Calculations on monoclinic vanadium sesquioxide with r2SCAN+U+rVV10 (remark: the magnetic order is undecided) yield a highest magnetic moment on any atom of 1.45 Bohr magnetons and a spontaneous magnetization of 0.00 T. In experiments on it, the ordered moment is 1.2 μB (for V, neutron diffraction).